When InAl2Sb3 (P3m1, No. 156) is calculated with BLYP+D3, the volume is 32.7 Å^3/atom.
We ran EAM (force field) on CuW3 (Fm-3m, No. 225) and found that its volume is 15.3 Å^3/atom.
We ran rigid-ion Morse (force field) on zircon-type ZrSiO4 ((001)-plane biaxial strain: +0.75%) and found that its volume is 11.0 Å^3/atom. Measurements on unstrained ZrSiO4 (I41/amd) find a volume of 10.88 Å³/atom (diffraction).
When iron (Fm-3m, No. 225) is calculated with PBEsol (remark: doubtful), the volume is 9.9 Å^3/atom. Experimentally, Fe (Fm-3m) has a volume of 11.58 Å³/atom (diffraction).
We ran vdW-DF-cx on wurtzite AlSb (P63mc) and found that its volume is 29.5 Å^3/atom. Measurements on AlSb (F-43m) find a volume of 28.86 Å³/atom (diffraction).
We ran LDA on ordered PbS0.5Se0.5 (P4/mmm, No. 123) (at 3 GPa) and found that its volume is 24.7 Å^3/atom.
When W2AlN (P63/mmc, No. 194) ((11-20)-plane biaxial strain: -1%) is calculated with PET-OMat-S (machine-learned potential), the volume is 12.8 Å^3/atom.
We ran PBEsol on TiTaNbN3 (P3m1, No. 156) (at 5 GPa) and found that its volume is 9.9 Å^3/atom.
We ran PBE on gallium(III) phosphide (R-3m, No. 166) ((0001)-plane biaxial strain: +1.2%) and found that its volume is 21.8 Å^3/atom. When unstrained GaP (F-43m) is measured, the volume is 20.24 Å³/atom (diffraction).
We ran PET-OMAD-S (machine-learned potential) on Au3Cu3In2 (Amm2, No. 38) and found that its volume is 16.1 Å^3/atom.
We ran PBE on TaV4Al3 (I4/mcm, No. 140) and found that its volume is 15.1 Å^3/atom.
When WCoCuAl (P4mm, No. 99) ([100] axis strained uniaxially by +2%) is calculated with r²SCAN, the volume is 12.7 Å^3/atom.
We ran PBEsol on scandium tantalate (I-4m2, No. 119) and found that its volume is 13.1 Å^3/atom.
We ran PBEsol on CrPtO2 (C2/m, No. 12) ((010)-plane biaxial strain: -2%) and found that its volume is 10.5 Å^3/atom.
When ordered Sn0.5Ge0.5O2 (Cmmm, No. 65) is calculated with PBE, the volume is 11.2 Å^3/atom.
We ran PBE on ordered Al0.5Ga0.5N (P3m1, No. 156) and found that its volume is 11.2 Å^3/atom.